Calculated properties

strontium molybdenum trioxide in Pm-3m, at 20 GPa
functional: WC
mean density of states in a window of roughly ±0.2 eV centred on EF: 0.315 states/eV per atom

AgNiCuAl in P4mm
functional: MACE-MPA-0 (machine-learned potential)
average volume per atom: 13.6 A^3/atom

Hf3Zr4Sn in Pmm2
functional: r2SCAN+rVV10
mean density of states in a window of roughly ±0.2 eV centred on EF: 0.879 states/eV per atom

Cu4InGe in P-6m2
functional: PBEsol
remark: doubtful: it includes the strain energy of another functional's geometry
ΔHf: 0.11 eV per atom

Ba3SnTi2O9 in P4/mmm, -1% biaxial strain in the (100) plane
functional: r2SCAN+D3(BJ)-ATM
energy relative to the unstrained structure: 2.925 meV per atom
mean in-plane normal stress in the tension-positive convention: -3.659 GPa

YAlO3 in R-3c, +0.5% biaxial strain in the (0001) plane
functional: rev-vdW-DF2
computed VBM–CBM gap: 5.10 eV

TaAlCo6 in P-6m2
functional: LDA
remark: doubtful: it includes the strain energy of another functional's geometry
ΔHf: -0.19 eV per atom

TiSi2C3 in P3m1, -4.5% biaxial strain in the (0001) plane
functional: GLLB-SC
hole eff. mass (directional harmonic avg.): 0.795 m_0

HfNbCN in R3m, -3% uniaxial strain along [1-100]
functional: r2SCAN
average volume per atom: 11.3 A^3/atom

cubic perovskite lead hafnium oxide
functional: PBE
average volume per atom: 14.5 A^3/atom
lab value: PbHfO3 (Pbam): volume 14.12 Å³/atom (diffraction)

MnSnSe3 in R3, +1% uniaxial strain along [0001]
functional: PBEsol
mean density of states in a window of roughly ±0.2 eV centred on EF: 0.409 states/eV per atom
spin polarization P close to the Fermi level: 9.48 %
largest local spin magnetic moment μ_spin: 3.903 μ_B

PbAl2ZrO6 in R32
functional: SCAN
remark: doubtful: it includes the strain energy of another functional's geometry
ΔHf: -2.90 eV per atom

CrCdSTe in P3m1
functional: PBE
remark: doubtful: it includes the strain energy of another functional's geometry
ΔHf: -0.25 eV per atom

Lu2ScAlO6 in P4/mmm
functional: MACE-MPA-0 (machine-learned potential)
frequency of the lowest Γ-point optical mode (negative values denote imaginary frequencies): -333.2 cm-1

Hf3Zr2O10 in R-3m, at 8 GPa
functional: PBEsol
(V − V0)/V0: -2.802 %

HfTiSi2 in Cmmm
functional: vdW-DF-cx
average volume per atom: 16.0 A^3/atom

Si3Ge5 in Cm, +1% biaxial strain in the (001) plane
functional: r2SCAN
d_max from Si to its first coordination shell: 2.437 Å
εzz (z normal to the (001) plane): -0.558 %

Pb3Ti2SnO9 in Pm, +2.25% biaxial strain in the (001) plane, other dimensions held
functional: LAK
energy relative to the unstrained structure: 11.31 meV per atom
mean in-plane normal stress in the tension-positive convention: 5.892 GPa

caesium iodide in Fm-3m
functional: LDA
K0: 14 GPa
lab value: CsI (Pm-3m): bulk modulus 12.6 GPa (adiabatic)

calcite-type iron(III) borate
functional: AM05
remark: not the ground state
mean density of states in a window of roughly ±0.2 eV centred on EF: 0.641 states/eV per atom
spin polarization P close to the Fermi level: -27.72 %
largest local spin magnetic moment μ_spin: 3.888 μ_B
lab value: ordered moment 4.7 μB (for Fe, at 77 K)

BaAlSiH in P3m1, -1% biaxial strain in the (0001) plane
functional: rSCAN
hole eff. mass (directional harmonic avg.): 0.604 m_0

In5GaN6 in Pmm2
functional: r2SCAN
ΔHf: -0.15 eV per atom

B1 cadmium monoxide, on the lattice of CaO
functional: PBE
computed VBM–CBM gap: 0.00 eV
lab value: CdO (Fm-3m): optical gap 2.29 eV (polycrystal, direct, Burstein-shifted, electron concentration 0.9 to 1.6e20 cm-3, photocurrent quantum yield spectra)

litharge (plumbous oxide), -1% biaxial strain in the (001) plane
functional: PBE+D3(BJ)
energy relative to the unstrained structure: 1.449 meV per atom
mean in-plane normal stress in the tension-positive convention: -1.121 GPa